[r²SCAN] Na2Mo5O14 in Immm, spin polarisation off: V/N = 12.1 A^3/atom
[PBE] La4O5Se in C2/m: V/N = 19.1 A^3/atom
[r²SCAN] Ba3VO5 in I4/mcm: V/N = 17.4 A^3/atom
[r²SCAN] Ba2CrNpO6 in P4/mmm: V/N = 14.6 A^3/atom
[PBE] strontium plumbate in Pnma: V/N = 15.3 A^3/atom [measured: volume 14.54 Å³/atom (diffraction)]
[PBEsol] Li3RhGe in R3m: V/N = 13.7 A^3/atom
[r2SCAN+U] sodium iron trifluoride in Cmcm: V/N = 11.7 A^3/atom [measured: volume 11.95 Å³/atom (300 K, diffraction)]
[r2SCAN+rVV10] RbAlMoI7 in P2_1: V/N = 40.6 A^3/atom